Simulation summary

Crystal; Space group; Case; Theory; Remark; Highest-frequency Γ mode without LO–TO splitting [cm^-1]; experiment
InPS4; I-4; +0.75% biaxial strain in the (100) plane; DFT-PBEsol; without LO-TO splitting; 541; -
zinc-blende InP; -; (001) plane strained biaxially by +1.2%; GFN1-xTB (tight binding); without LO-TO splitting; 328; unstrained InP (zincblende, F-43m): highest zone-centre phonon = 308.2 cm⁻¹ (4.2 K, quoted from earlier work)
orthorhombic O6PbSn2Sr; Amm2; -; MACE-MPA-0 (machine-learned potential); without LO-TO splitting; 697; -
trigonal AlCu2InO4; P-3m1; (10-10) plane strained biaxially by +1%; PET-OMAD-S+D3(BJ) (machine-learned potential); without LO-TO splitting; 738; -
beta-tin Si; I41/amd; +4.5% uniaxial strain along [110]; DFT-PBEsol; without LO-TO splitting; 312; unstrained Si (diamond cubic, Fd-3m): highest zone-centre phonon = 520.4 cm⁻¹ (Raman spectroscopy)
hexagonal close-packed Ru; -; (0001) plane strained biaxially by -1%; GFN1-xTB (tight binding); without LO-TO splitting; 198; -
orthorhombic ordered Si0.5Ge0.5; Pmma; at p = 1.5 GPa; SevenNet-l3i5 (machine-learned potential); without LO-TO splitting; 467; Si0.5Ge0.5 (diamond-type random alloy, Fd-3m): highest zone-centre phonon = 490 cm⁻¹ (film, 300 K, Raman scattering)
orthorhombic C3Pb3Si2; Amm2; -; DFT-PBE; without LO-TO splitting; 1209; -
Co5PdNi; Cm; -; EAM (force field); without LO-TO splitting; 291; -
tetragonal InLiO2; P4/nmm; -; SevenNet-0+D3(BJ) (machine-learned potential); without LO-TO splitting; 692; -
tetragonal Ag2Sc; I4/mmm; uniaxially strained by +0.5% along [110]; PET-OMat-S (machine-learned potential); without LO-TO splitting; 203; -
β-CSi; -; (001) plane strained biaxially by +1%; PET-OMat-S (machine-learned potential); without LO-TO splitting; 766; unstrained CSi (3C (zinc blende), F-43m): highest zone-centre phonon = 797.5 cm⁻¹ (292 K, FTIR reflectance)